Simulation summary

ordered Mg₀.₅Zn₀.₅Ge₀.₅Si₀.₅As₂ (I-4), ε = +2.4% along [110], all other strain components zero by hybrid DFT (HSE06) → calculated band gap 1.5 eV
V₆O (P-31m) by vdW-DF-cx → formation energy -0.5 eV atom⁻¹
CuNi₅Zn₂ (I4/mmm) by DFT (PBEsol) → density of states within about 0.2 eV of the Fermi energy 1.096 states/eV per atom, spin polarization P close to the Fermi level -21.76 %, largest atomic spin magnetic moment 0.287 Bohr magnetons
ReSTe (F-43m), -1.5% axial strain in the [110] direction by DFT (PBEsol) → cell volume per atom 21 Å³/atom [experimental value: unstrained ReSTe (F-43m): volume = 21.11 Å³/atom (296 K, diffraction)]
CsRbAgAs (P21/m) by rSCAN (remark: doubtful: it includes the strain energy of another functional's geometry) → formation energy -0.4 eV atom⁻¹
VPtSe₂Te₂ (P-3m1) by LDA (VWN) → density of states within about 0.2 eV of the Fermi energy 0.574 states/eV per atom, spin polarization P close to the Fermi level 36.72 %, largest atomic spin magnetic moment 1.044 Bohr magnetons
ordered AlP₀.₅As₀.₅ (Pmn2₁), ε = +2.4% along [010], all other strain components zero by DFT (PBEsol) → average nearest-neighbor distance ⟨dNN⟩ 2.411 Å, smallest first-neighbour distance of arsenic 2.455 Å, longest center-to-vertex distance in the As coordination polyhedron 2.484 Å
ZnCoS₂ (P-4m2), at the lattice parameters of ZnCoSe₂ by r2SCAN+rVV10 → magnetic moment per atom 0.0 Bohr magnetons per atom
Mg₃PN₃ (P6₃/mmc), at the lattice parameters of Mg₃BN₃ by DFT (PBEsol) → calculated band gap 0.0 eV
MnNiZn₆ (I4/mmm), at 12 GPa by PET-OMat-S (machine-learned potential) (remark: doubtful) → cell volume per atom 12 Å³/atom
Np₂Pt₂Tl (P4/mbm) by MACE-MPA-0 (machine-learned potential) (remark: not the ground state) → G_VRH 31.53 GPa, VRH Young's modulus 85.93 GPa, elastic tensor component C11 140.9 GPa, elastic tensor component C12 85.69 GPa, elastic tensor component C13 88.47 GPa, elastic tensor component C33 133.1 GPa
C₁₆H₁₁BrO (P2₁/c), at 1.5 GPa by rVV10 → harmonic mean of the directional hole effective masses 3.102 m0
OsO₄ (I-42m), at 2 GPa by r2SCAN+D3(BJ) → cell volume per atom 14 Å³/atom [experimental value: OsO4 (C2) at ambient pressure: volume = 16.43 Å³/atom (diffraction)]
PdAgGa₂ (P4/mmm) by DFT (PBEsol) → lowest zone-center optical phonon frequency (negative if imaginary) 68.09 1/cm
HfFe₅ (F-43m), (001) plane strained biaxially by -2% by PBEsol+DMFT → largest lasting magnetic moment of any d shell in the paramagnetic regime 2.230 Bohr magnetons, largest instantaneous d-electron local moment 2.594 Bohr magnetons
cubic perovskite CsCdF₃ by r2SCAN+rVV10 → calculated Eg^dir 5.322 eV
pyrite-type GeN2 (Pa-3), -1% biaxial strain in the (001) plane by DFT (PBEsol) → harmonic mean of the directional hole effective masses 0.504 m0, strain energy 3.448 meV per atom, half-trace of the in-plane stress tensor (compression negative) -6.243 GPa
tetragonal U₃Si, (100) plane strained biaxially by +0.8% by hybrid DFT (HSE06) → cell volume per atom 19 Å³/atom [experimental value: unstrained U3Si (I4/mcm): volume = 19.77 Å³/atom (diffraction)]
HfSe3 (P21/m), +1.5% uniaxial strain along [010] by r2SCAN+D3(BJ) → cell volume per atom 24 Å³/atom
MgSn₄N₅ (Immm) by PET-MAD-S 1.6 (machine-learned potential) (remark: without LO-TO splitting) → highest optical phonon frequency at Γ 504 1/cm
Co₂TaSi₂ (I4/mmm) by DFT (r2SCAN) → lattice parameter a 3.591 Å, cell length c 9.665 Å, crystal density 9.461 g/cm3, average nearest-neighbor distance ⟨dNN⟩ 2.317 Å, smallest first-neighbour distance of tantalum 2.786 Å, longest center-to-vertex distance in the Ta coordination polyhedron 3.010 Å
ordered AlP₀.₁₂₅As₀.₃₇₅Sb₀.₅ (C2), -0.75% axial strain in the [010] direction by DFT (r2SCAN) → lattice parameter a 8.375 Å, b-axis length 11.66 Å, cell length c 8.379 Å, crystal density 3.892 g/cm3, average nearest-neighbor distance ⟨dNN⟩ 2.493 Å, smallest first-neighbour distance of antimony 2.647 Å
WC-type NbN (P-6m2), [11-20], [1-100] shear strain component = +4.5% by hybrid DFT (HSE06) → calculated band gap 0.0 eV [experimental value: unstrained NbN (δ, cubic, Fm-3m): band gap = 0 eV (a metal, no gap)]
InF3 (R-3c) by DFT (PBEsol) → static dielectric constant ε0 6